DFT results

Compound	Space group	Case	measured	Theory	Remark	Result
Ti4C3N	R-3m	O substituting for N, 1 in 4	-	DFT-PBE	-	a-axis length 3.055 Å; unit-cell parameter c 29.85 Å; ⟨d⟩ from the doped site to its 6 NNs 2.220 Å; volume change per atom 0.323 %
Ag₃In₃Sn₂	P3m1, #156	zinc incorporated on the indium sublattice (next to 9 In and 3 Sn), 1 out of 12	-	DFT (LDA)	-	a-axis length 3.179 Å; unit-cell parameter c 19.33 Å; ⟨d⟩ from the doped site to its 12 NNs 3.227 Å; volume change per atom -1.405 %
ordered Mg₀.₅Zn₀.₅O	P3m1, #156	-	-	DFT (LDA)	-	a-axis length 3.227 Å; unit-cell parameter c 15.26 Å
Ti₂CN	R3̄m, #166	sulfur incorporated on the nitrogen sublattice, 1 out of 7	-	DFT-PBEsol	-	a-axis length 3.040 Å; unit-cell parameter c 14.95 Å; ⟨d⟩ from the doped site to its 6 NNs 2.310 Å; volume change per atom 3.873 %
Mg₃Pb₃S₅Se	P3m1, #156	indium incorporated on the lead sublattice (site 3 of 3), 1 out of 12	-	DFT-PBEsol	-	a-axis length 3.916 Å; unit-cell parameter c 19.70 Å; ⟨d⟩ from the doped site to its 6 NNs 2.884 Å; volume change per atom -0.602 %
ordered ZnS₀.₅Se₀.₅	P3m1, #156	-	-	DFT-PBE	-	a-axis length 3.949 Å; unit-cell parameter c 12.94 Å; density 4.597 g/cm³; mean nearest-neighbour distance 2.398 Å; separation of the closest pair of atoms 2.359 Å
Ga₄PN₃	P4̄3m, #215	antimony incorporated on the nitrogen sublattice, 1 out of 12	-	DFT-PBE	-	a-axis length 4.895 Å; ⟨d⟩ from the doped site to its 4 NNs 2.528 Å; volume change per atom 6.131 %
zinc-blende gallium(III) nitride	F4̄3m, #216	-	a = 4.52 Å (cubic, 300 K), density 6.095 g/cm³ (zincblende)	DFT-PBEsol	-	a-axis length 4.496 Å; density 6.118 g/cm³; mean nearest-neighbour distance 1.947 Å; separation of the closest pair of atoms 1.947 Å
InGa₂As₃	P1, #1	-	-	DFT (LDA)	-	a-axis length 4.068 Å; unit-cell edge length b 7.063 Å; unit-cell parameter c 10.77 Å
IrAgSi₂	Pmn2₁, #31	cobalt incorporated on the iridium sublattice, with 12.5% cobalt	-	DFT-PBEsol	-	a-axis length 3.530 Å; unit-cell edge length b 5.586 Å; unit-cell parameter c 6.063 Å; ⟨d⟩ from the doped site to its 10 NNs 2.606 Å; volume change per atom -1.095 %
ordered InP₀.₂As₀.₈	Cm, #8	selenium incorporated on the arsenic sublattice (site 1 of 4), 1 out of 12	-	DFT-PBEsol	-	a-axis length 7.480 Å; unit-cell edge length b 4.316 Å; unit-cell parameter c 17.52 Å; ⟨d⟩ from the doped site to its 4 NNs 2.741 Å; volume change per atom 1.041 %
ordered Ta₀.₅Nb₀.₅N	P6̄, #174	-	-	DFT-PBE	-	a-axis length 5.235 Å; unit-cell parameter c 5.838 Å; density 10.85 g/cm³; mean nearest-neighbour distance 2.088 Å; mean bond length at the Nb site for 6-fold coordination 2.181 Å
HfTaCr4N6	P3m1	Ru substituting for Cr (site 2 of 4), 8.33% Ru	-	DFT-PBE	not the ground state	a-axis length 2.944 Å; unit-cell parameter c 15.71 Å; ⟨d⟩ from the doped site to its 8 NNs 2.233 Å; volume change per atom 0.750 %
rock-salt lead(II) sulfide	-	-	a = 5.936 Å (halite, 298 K), density 7.597 g/cm³	DFT-PBE	-	a-axis length 6.012 Å; density 7.312 g/cm³; mean nearest-neighbour distance 3.006 Å; mean bond length at the S site for 6-fold coordination 3.006 Å
NbReSi	P6̄2m, #189	-	a = 6.719, c = 3.485 Å (hexagonal ZrNiAl-type, 300 K, powder XRD)	DFT-PBEsol	-	a-axis length 6.819 Å; unit-cell parameter c 3.278 Å
PbZnO₂	P4/nmm, #129	aluminum incorporated on the zinc sublattice, +2% biaxial strain in the (001) plane (indexed on the ordered cell), 12.5% Al doping	-	DFT-PBEsol	-	a-axis length 4.060 Å; unit-cell parameter c 8.787 Å; ⟨d⟩ from the doped site to its 4 NNs 1.860 Å; volume change per atom 0.554 %
ordered Sc₀.₇₅In₀.₂₅N	P4/mmm, #123	carbon incorporated on the nitrogen sublattice (next to 1 In and 5 Sc), 1 out of 16	-	DFT (r2SCAN)	-	a-axis length 3.220 Å; unit-cell parameter c 9.105 Å; ⟨d⟩ from the doped site to its 6 NNs 2.289 Å; volume change per atom 0.723 %
Co₉Cu₅	P3m1, #156	iron incorporated on the cobalt sublattice (site 9 of 9), with 11.1% iron	-	DFT-PBEsol	-	a-axis length 2.468 Å; unit-cell parameter c 28.56 Å; ⟨d⟩ from the doped site to its 12 NNs 2.507 Å; volume change per atom 0.408 %
alpha-V2O5	Pmmn	-	a = 3.562 Å (12 K, X-ray powder diffraction, on the paper's own axes)	PBE+D3(BJ)	-	a-axis length 3.551 Å; unit-cell edge length b 11.64 Å; unit-cell parameter c 4.356 Å
Zn5S3SeTe	Imm2	-	-	DFT (r2SCAN)	-	a-axis length 3.967 Å; unit-cell edge length b 3.968 Å; unit-cell parameter c 27.73 Å; density 4.791 g/cm³; mean nearest-neighbour distance 2.400 Å; separation of the closest pair of atoms 2.358 Å
C40 VSi2	P6422	-	a = 4.56, c = 6.36 Å (C40), density 4.63 g/cm³ (C40)	DFT-PBEsol	-	a-axis length 4.537 Å; unit-cell parameter c 6.334 Å; density 4.726 g/cm³; mean nearest-neighbour distance 2.477 Å; separation of the closest pair of atoms 2.470 Å
CaCuF4	I4/mcm	-	a = 5.377, c = 10.32 Å (KBrF4 type)	DFT-PBE	-	a-axis length 5.493 Å; unit-cell parameter c 10.43 Å
fluorite-type PtGa2	Fm-3m	Co substituting for Pt, 1 in 8	-	DFT (r2SCAN)	-	a-axis length 5.893 Å; ⟨d⟩ from the doped site to its 8 NNs 2.419 Å; volume change per atom -2.038 %
Hf₂Ti₃CN₄	R3m, #160	sulfur incorporated on the nitrogen sublattice (site 1 of 4), with 25% sulfur	-	DFT-PBEsol	-	a-axis length 3.133 Å; unit-cell parameter c 40.05 Å; ⟨d⟩ from the doped site to its 6 NNs 2.580 Å; volume change per atom 10.43 %